Fe<sub>5</sub>Co<sub>9</sub>NiSi<sub>5</sub> in Imm2 was studied in r2SCAN, where its E<sub>form</sub> equals -0.4 eV per atom. In the lab, InS (Pnnm) shows a formation enthalpy of -138.1 kJ/mol (298.15 K). Within r2SCAN+rVV10, indium monosulfide in Cm (non-spin-polarized) is found to have an E<sub>form</sub> of -0.6 eV per atom. AcCu<sub>8</sub>In<sub>7</sub>O<sub>16</sub> in C2/m was studied in HSE06, where its E<sub>form</sub> equals -1.3 eV per atom. CeThO<sub>4</sub> in Fd-3m was studied in r2SCAN, where its E<sub>form</sub> equals -3.9 eV per atom. Within r2SCAN, Nd<sub>6</sub>GeV<sub>5</sub>O<sub>24</sub> in Imm2 is found to have an E<sub>form</sub> of -3.1 eV per atom. Tm<sub>2</sub>TiO<sub>5</sub> in C2/c was studied in HSE06, where its E<sub>form</sub> equals -3.6 eV per atom. KCa<sub>4</sub>Hg<sub>2</sub>GaC<sub>16</sub> in P3m1 was studied in r2SCAN+rVV10, where its E<sub>form</sub> equals -0.1 eV per atom. Pb13Bi10Te15 in C2/m was studied in r2SCAN+rVV10, where its E<sub>form</sub> equals -0.3 eV per atom. π-erbium orthoborate was studied in r2SCAN, where its E<sub>form</sub> equals -3.4 eV per atom. Experiment gives MoSe2 (P63/mmc) a formation enthalpy of -0.8091 eV/atom (powder, 298.15 K, fluorine-combustion calorimetry). 3R-molybdenum diselenide was studied in r2SCAN+rVV10, where its E<sub>form</sub> equals -0.8 eV per atom. Within PBEsol, Ba2Nb4O7 in I4/mmm is found to have an E<sub>form</sub> of -2.6 eV per atom. Within r2SCAN, Sc3HfSiO4(AsO4)3 in P-4m2 is found to have an E<sub>form</sub> of -2.7 eV per atom. Within r2SCAN, AgCu<sub>2</sub>NbSe<sub>4</sub> in P-42m is found to have an E<sub>form</sub> of -0.6 eV per atom. Within r2SCAN, silver nickelate in P2<sub>1</sub>/m is found to have an E<sub>form</sub> of -0.7 eV per atom. MnTaO<sub>2</sub>N in Cc was studied in r2SCAN+rVV10, where its E<sub>form</sub> equals -2.1 eV per atom. Within r2SCAN, SiB12C2 in Cm is found to have an E<sub>form</sub> of -0.1 eV per atom. Within r2SCAN, SrCe<sub>2</sub>O<sub>2</sub> in I4/mmm is found to have an E<sub>form</sub> of -2.4 eV per atom. Within r2SCAN, Li<sub>10</sub>Be<sub>3</sub>O<sub>8</sub> in P2/c is found to have an E<sub>form</sub> of -2.3 eV per atom. CuPS<sub>2</sub> in C2/c was studied in r2SCAN+rVV10, where its E<sub>form</sub> equals -0.3 eV per atom. Within r2SCAN+rVV10, Pd3PtAs8 in R-3 is found to have an E<sub>form</sub> of -0.4 eV per atom. Ti2W3N5 in Ama2 was studied in PBEsol, where its E<sub>form</sub> equals -1.1 eV per atom. Within r2SCANh, Mg<sub>3</sub>Zn<sub>12</sub>SnSe<sub>16</sub> in I-43m is found to have an E<sub>form</sub> of -0.9 eV per atom. Within r2SCAN, NiIr3Si3As in R3 (no spin) is found to have an E<sub>form</sub> of -0.3 eV per atom. PbSiO<sub>4</sub> in I4<sub>1</sub>/amd was studied in r2SCAN+rVV10, where its E<sub>form</sub> equals -1.9 eV per atom. Within rev-vdW-DF2, Tl<sub>2</sub>CaTe<sub>2</sub> in R-3m is found to have an E<sub>form</sub> of -0.8 eV per atom. MgAl<sub>2</sub>SiC<sub>3</sub> in Pnma was studied in r2SCAN, where its E<sub>form</sub> equals -0.2 eV per atom. Ca<sub>5</sub>Pt<sub>2</sub>ICl in I4/mcm was studied in r2SCAN, where its E<sub>form</sub> equals -1.3 eV per atom. Within r2SCAN, germanium arsenide in C2/m is found to have an E<sub>form</sub> of -0.1 eV per atom. BaZrN<sub>2</sub> in P4/nmm was studied in r2SCANh, where its E<sub>form</sub> equals -1.5 eV per atom. Mg<sub>8</sub>Mo<sub>16</sub>O<sub>55</sub>Te in P1 was studied in HSE06, where its E<sub>form</sub> equals -2.1 eV per atom. Within r2SCAN, cubic perovskite praseodymium aluminate is found to have an E<sub>form</sub> of -3.5 eV per atom. LaDyAl<sub>2</sub>O<sub>6</sub> in Pmn2<sub>1</sub> was studied in SCAN, where its E<sub>form</sub> equals -3.7 eV per atom.